DFT results

kagome iron germanide by r2SCAN → magnetic moment per atom 1.00 μ_B/atom; vs experiment: FeGe (B20, P213): saturation moment per atom 0.5 μB (bulk, field-saturated helimagnet)
PbSi₄Ge₅ (space group R3m) by MACE-MPA-0 (machine-learned potential) → bulk modulus 68 GPa
Sc₄Al₃N₇ (space group Immm) by MACE-MPA-0 (machine-learned potential) (remark: without LO-TO splitting) → highest optical phonon frequency at Γ 705 cm^-1
Cu₄InGa₃O₈ (space group P-3m1), strained +1.5% in shear between [11-20] and [0001] by PBEsol → electron effective mass 0.54 m_0
Ca₂CuFe₂O₅ (space group Cmmm) by PBE+U → average volume per atom 12.7 Å3/atom
Bi2InGaO6 (space group P-6m2) by PBE → density 7.796 g cm⁻³, ⟨d_NN⟩ 2.118 Å, unit cell dimension a 3.716 Å, lattice parameter c 12.44 Å, average of the 6 shortest interatomic distances from the Bi site 2.409 Å
TaNbW2Si8 (space group Cmmm), Cmmm order with 50% unlike pairs by PBEsol → density 8.609 g cm⁻³, ⟨d_NN⟩ 2.630 Å, unit cell dimension a 4.577 Å, lattice constant b 7.984 Å, lattice parameter c 18.29 Å
RbCaF₃ (rubidium calcium fluoride) (space group Pm-3m) by TASK → calculated minimum vertical band gap 10.48 eV; vs experiment: band gap 10.9 eV